Simulation summary

tetragonal La4Al2O in #139 by PBEsol => lowest zone-center optical phonon frequency (negative if imaginary) 55.39 cm-1, ρph(300 K) in the ab plane 150.0 uOhm cm, phonon-limited resistivity along the c axis at 300 K 97.44 uOhm cm, λe-ph 0.919, electron mean free path λ (300 K) 1.683 nm
Sc3CuGaAl2Ge2 in Amm2 by PBEsol => lowest zone-center optical phonon frequency (negative if imaginary) 123.2 cm-1, λe-ph 0.371, electron mean free path λ (300 K) 5.647 nm
trigonal Ga3NPSb in #156, P = 2 GPa by PBEsol => lowest zone-center optical phonon frequency (negative if imaginary) 41.68 cm-1
trigonal CaAg2S2 in #164 by r²SCAN => lowest zone-center optical phonon frequency (negative if imaginary) 78.74 cm-1
Mg5S4Te in I-4m2 by r²SCAN => lowest zone-center optical phonon frequency (negative if imaginary) 54.17 cm-1
orthorhombic Ag3Al5 in #42 by PBEsol => lowest zone-center optical phonon frequency (negative if imaginary) 61.67 cm-1, λe-ph 0.364, electron mean free path λ (300 K) 13.56 nm
monoclinic NaGaSTe in #9 by PBEsol => lowest zone-center optical phonon frequency (negative if imaginary) 36.87 cm-1, relative permittivity εr (electronic contribution, averaged over directions) 6.027, polarization-averaged long-wavelength refractive index 2.455
MoRuIrO6 in P3m1, +0.5% biaxial strain in the (0001) plane by PET-OMat-S (machine-learned potential) => lowest zone-center optical phonon frequency (negative if imaginary) 144.5 cm-1
orthorhombic Ti5Ru in #65, under uniaxial strain of +2% in the [100] direction by PBEsol => lowest zone-center optical phonon frequency (negative if imaginary) 109.6 cm-1
tetragonal Na2SeO4 in #121 by r²SCAN => lowest zone-center optical phonon frequency (negative if imaginary) 95.99 cm-1, relative permittivity εr (electronic contribution, averaged over directions) 2.074, polarization-averaged long-wavelength refractive index 1.440, signed birefringence (nε − nω) 0.004; vs experiment: Na2SeO4 (Fddd): refractive index 1.534 (powder, at 589 nm, greatest principal value, grain immersion)
orthorhombic CaCu in #63, with the lattice vectors of CaAu by SevenNet-l3i5 (machine-learned potential) => lowest zone-center optical phonon frequency (negative if imaginary) 97.32 cm-1
tetragonal Hf2MoIn in #123 by PET-OMat-S (machine-learned potential) => lowest zone-center optical phonon frequency (negative if imaginary) 83.97 cm-1
CsRbZnSe in F-43m by r2SCAN+D3(BJ)-ATM => lowest zone-center optical phonon frequency (negative if imaginary) 50.85 cm-1, relative permittivity εr (electronic contribution, averaged over directions) 5.845, polarization-averaged long-wavelength refractive index 2.418, signed birefringence (nε − nω) 0.000
trigonal Ge3S2Se4 in #156 by r2SCAN+rVV10 => lowest zone-center optical phonon frequency (negative if imaginary) 20.56 cm-1
hexagonal MgSnS2 in #186 by r2SCAN+rVV10 => lowest zone-center optical phonon frequency (negative if imaginary) 26.55 cm-1
trigonal TiTaNbC3 in #164 by PET-OMat-S (machine-learned potential) => lowest zone-center optical phonon frequency (negative if imaginary) 71.47 cm-1
CuAlO2 in Pna21 by PBEsol => lowest zone-center optical phonon frequency (negative if imaginary) 67.06 cm-1
MgCd3Se4 in R3m by r²SCAN => lowest zone-center optical phonon frequency (negative if imaginary) 28.51 cm-1, relative permittivity εr (electronic contribution, averaged over directions) 5.830, polarization-averaged long-wavelength refractive index 2.415
orthorhombic Mg5S3SeTe in #44, shear strain of +6.75% between the [100] and [010] directions by PBEsol => lowest zone-center optical phonon frequency (negative if imaginary) 43.64 cm-1, relative permittivity εr (electronic contribution, averaged over directions) 4.673, polarization-averaged long-wavelength refractive index 2.162
Lu2AsBi in R-3m, -1.2% biaxial strain in the (0001) plane by r²SCAN => lowest zone-center optical phonon frequency (negative if imaginary) 86.50 cm-1
trigonal BaLuCu2Ge2 in #164 by PBEsol => lowest zone-center optical phonon frequency (negative if imaginary) 67.09 cm-1, ρph(300 K) in the ab plane 35.73 uOhm cm, phonon-limited resistivity along the c axis at 300 K 82.66 uOhm cm, λe-ph 0.498, electron mean free path λ (300 K) 7.500 nm
rhombohedral AuInO2 in #166 by SevenNet-0 (machine-learned potential) => lowest zone-center optical phonon frequency (negative if imaginary) 71.74 cm-1
trigonal NiAuAl2 in #156 by SevenNet-l3i5 (machine-learned potential) => lowest zone-center optical phonon frequency (negative if imaginary) 61.15 cm-1
monoclinic Ca3N2 in #12 by PBEsol => lowest zone-center optical phonon frequency (negative if imaginary) 79.43 cm-1